DFT results

At the MACE-MPA-0 (machine-learned potential) level, Sc3Ni2Ag (P4/mmm) shows a formation enthalpy of -0.43 eV/atom.
According to HSE06 hybrid DFT, CsCl-type yttrium arsenide (remark: doubtful: it includes the strain energy of another functional's geometry) has a formation enthalpy of -1.24 eV/atom. Experiment gives YAs (Fm-3m) a formation enthalpy of -324 kJ/mol, or -1.68 eV/atom (298 K, thermochemical tables).
At the HSE06 hybrid DFT level, YAgSe2 (P-421m) (remark: doubtful: it includes the strain energy of another functional's geometry) shows a formation enthalpy of -1.44 eV/atom.
At the DFT-LDA level, LaCrSi (P4/nmm) (remark: doubtful: it includes the strain energy of another functional's geometry) shows a formation enthalpy of -0.20 eV/atom.
According to r2SCAN meta-GGA, Rb4AuH3 (Fmmm) (remark: doubtful: it includes the strain energy of another functional's geometry) has a formation enthalpy of -0.22 eV/atom.
According to DFT (PBEsol), HgBH5 (C2/c) has a formation enthalpy of 0.17 eV/atom.
At the HSE06 hybrid DFT level, PbHgZn2Te2Se2 (P1) shows a formation enthalpy of -0.49 eV/atom.
At the vdW-DF-cx level, XeF3 (P21/c) (remark: doubtful: it includes the strain energy of another functional's geometry) shows a formation enthalpy of -0.71 eV/atom.